Simulation summary

ordered In0.25Ga0.75As0.25Sb0.75 [Pmm2] by PET-MAD-S 1.6 (machine-learned potential) -> average volume per atom 28.7 Å^3/atom
Sn2HfF8 [C2/m], (001) plane strained biaxially by -1.5% by rev-vdW-DF2 -> average volume per atom 16.9 Å^3/atom
ordered CdS0.5Te0.5 [R3m] by PET-OMat-S (machine-learned potential) -> average volume per atom 31.0 Å^3/atom
PtFeCo6 [Cmmm] by HSE03 -> average volume per atom 12.6 Å^3/atom
Cs2AlInC4O12 [P-1] by hybrid DFT (HSE06) -> average volume per atom 14.3 Å^3/atom
Zr5B4 [R-3m] by DFT (r2SCAN) -> average volume per atom 16.1 Å^3/atom
In6N3PAs2 [P3m1] by DFT (r2SCAN) -> average volume per atom 21.1 Å^3/atom
Mg4In3Sn [P4/mmm] by MS1 -> average volume per atom 22.9 Å^3/atom
C5H4N2O2 [P21/m], uniaxial strain ε = -2% along [010] by r²SCAN+D3(BJ) -> average volume per atom 9.3 Å^3/atom; vs experiment: unstrained C5H4N2O2 (P21/m): volume 10.17 Å³/atom (293 K, diffraction)
In4NP3 [P3m1] by GFN1-xTB (tight binding) -> average volume per atom 24.4 Å^3/atom
FeMnO3 [P21/m], at 12 GPa by MACE-MPA-0 (machine-learned potential) -> average volume per atom 10.1 Å^3/atom
C2H3P [Cmc21] by rVV10 (remark: doubtful: two programs disagree under rVV10) -> average volume per atom 13.0 Å^3/atom
A15 wolfram, uniaxial strain ε = -2% along [111] by EAM (force field) -> average volume per atom 15.1 Å^3/atom; vs experiment: unstrained W (Pm-3n): volume 16.42 Å³/atom (diffraction)
ordered InZrSe1.5S1.5 [Pm], (001) plane strained biaxially by +3% by hybrid DFT (HSE06) -> average volume per atom 26.3 Å^3/atom
pyrite-type GeN2 by DFT-PBEsol -> average volume per atom 8.6 Å^3/atom
NiLi2CuO4 [P2/m] by PET-OMat-S (machine-learned potential) -> average volume per atom 8.9 Å^3/atom